Computed values

We ran r²SCAN on CaPtGe [P213] and found that its Poisson's ratio (Voigt–Reuss–Hill average) is 0.424.

When Ni2SiO4 spinel is calculated with PBEsol, the Poisson's ratio (Voigt–Reuss–Hill average) is 0.320, the aggregate compressional wave velocity V_P is 7.992 km/s, the polycrystalline transverse sound velocity is 4.110 km/s and the Debye temperature from elastic wave velocities is 653.5 K. Experimentally, Ni2SiO4 (Fd-3m) has a longitudinal speed of sound of 8.21 km/s (spinel, polycrystal, sample density 5.12 g/cm3), a transverse speed of sound of 4.5 km/s (spinel, polycrystal, sample density 5.12 g/cm3) and a Debye temperature of 708 K (single crystal, from elastic constants, mean sound speed from measured single-crystal elastic constants). Experimentally, Ni2SiO4 (olivine, Pnma) has a Poisson's ratio of 0.29 (single crystal, 298 K, Hill average of single-crystal constants, Brillouin scattering).

We ran r²SCAN on MnVB6 [Cm] and found that its Poisson's ratio (Voigt–Reuss–Hill average) is 0.176, its aggregate compressional wave velocity V_P is 10.68 km/s, its polycrystalline transverse sound velocity is 6.694 km/s and its Debye temperature from elastic wave velocities is 1120 K.

When Co4Ni3Pt3 [Cmmm] is calculated with PBEsol (remark: doubtful: it relaxed to a cell whose proportions differ from the given one's by over 8%), the Poisson's ratio (Voigt–Reuss–Hill average) is 0.302, the aggregate compressional wave velocity V_P is 5.318 km/s, the polycrystalline transverse sound velocity is 2.830 km/s and the Debye temperature from elastic wave velocities is 411.8 K.

We ran r²SCAN on Hf2Ti2Mn3Ir [Pmmm] (remark: doubtful) and found that its Poisson's ratio (Voigt–Reuss–Hill average) is 0.292, its aggregate compressional wave velocity V_P is 4.709 km/s, its polycrystalline transverse sound velocity is 2.552 km/s and its Debye temperature from elastic wave velocities is 343.8 K.

We ran PBEsol on Ni3Ag5 [Cmmm] and found that its Poisson's ratio (Voigt–Reuss–Hill average) is 0.365, its aggregate compressional wave velocity V_P is 4.420 km/s, its polycrystalline transverse sound velocity is 2.037 km/s and its Debye temperature from elastic wave velocities is 281.6 K.

When Au2ZnAt4 [I-42m] is calculated with PBEsol (remark: doubtful), the Poisson's ratio (Voigt–Reuss–Hill average) is 0.333, the polycrystalline transverse sound velocity is 0.894 km/s and the Debye temperature from elastic wave velocities is 90.25 K.

When YNp3H8 [Pm-3m] is calculated with PBEsol, the Poisson's ratio (Voigt–Reuss–Hill average) is 0.322, the aggregate compressional wave velocity V_P is 3.646 km/s, the polycrystalline transverse sound velocity is 1.870 km/s and the Debye temperature from elastic wave velocities is 276.6 K.